First-principles data

## monoclinic C<sub>6</sub>Br<sub>3</sub>F<sub>3</sub> [C2/c, No. 15]
r2SCAN0 results
theoretical band gap: 4.99 eV

## tetragonal Ru<sub>3</sub>Ni<sub>3</sub>GeSi<sub>5</sub> [P4mm, No. 99]
PBEsol results
elastic modulus C<sub>33</sub>: 372.0 GPa
elastic modulus C<sub>44</sub>: 104.9 GPa
ν<sub>H</sub>: 0.385

## monoclinic C<sub>4</sub>H<sub>8</sub>N<sub>2</sub>O<sub>3</sub> [P2<sub>1</sub>, No. 4], 2 GPa
DSH results
theoretical band gap: 8.45 eV
measured: C4H8N2O3 (P21) at ambient pressure: optical gap 4.95 eV (powder, 300 K, optical absorption onset)

## Sr6TeS4Se [C2/m], at 2 GPa
r2SCAN results
average volume per atom: 28.7 Å^3/atom